When PdBr2 (C2/c) is measured, the volume is 27.39 Å³/atom (diffraction). At the LDA level, rhombohedral PdBr₂ in R-3m shows a volume of 22.2 Å³ per atom.
According to SevenNet-l3i5 (machine-learned potential), tetragonal SnSi₂GeO₈ in P-4m2 ((1,1) superlattice) has a volume of 20.8 Å³ per atom.
At the PBEsol level, orthorhombic SrCa in Pmmm ((3,3) superlattice) shows a volume of 45.9 Å³ per atom.
According to EAM (force field), orthorhombic Fe₄Co₂AgAu in Pmmm ((1,1) superlattice) (remark: doubtful: it relaxed to a cell whose proportions differ from the given one's by over 8%) has a volume of 13.0 Å³ per atom.
At the PBE level, tetragonal Hf₂CN in P4/mmm ((3,3) superlattice) shows a volume of 12.1 Å³ per atom.
At the PBE level, trigonal TiMoSiGe in P3m1 ((1,1) superlattice) shows a volume of 15.6 Å³ per atom.
According to r2SCAN, Th2SiGeTe2 in P4/mmm (1 + 1 superlattice) has a volume of 27.1 Å³ per atom.
According to MACE-MPA-0 (machine-learned potential), rhombohedral HgZnSe₂ in R3m has a volume of 27.2 Å³ per atom.
According to PBE, hexagonal HfZrN₂ in P-6m2 has a volume of 11.9 Å³ per atom.
At the PET-OMat-S (machine-learned potential) level, tetragonal SrNaInHg in P4/mmm ((2,2) superlattice) shows a volume of 30.1 Å³ per atom.
According to PBEsol, orthorhombic ZrTiTa₂W₂ in Pmma ((1,1) superlattice) has a volume of 17.6 Å³ per atom.
In experiments on Sn (I41/amd), the volume is 27.06 Å³/atom (298 K, diffraction). According to PBEsol, Sn in P6/mmm has a volume of 26.8 Å³ per atom.
According to GFN1-xTB (tight binding), CuAu-ordered Ga₂AsP has a volume of 23.2 Å³ per atom.
At the PET-MAD-S 1.6 (machine-learned potential) level, rhombohedral Mg₃Zn₃S₄Se₂ in R3 ((1,1) superlattice) shows a volume of 22.2 Å³ per atom.
At the PET-OMat-S (machine-learned potential) level, trigonal RuRhNi₂ in P3m1 shows a volume of 12.6 Å³ per atom.
At the PBEsol level, orthorhombic InGa₂N₂Sb in Imm2 shows a volume of 17.0 Å³ per atom.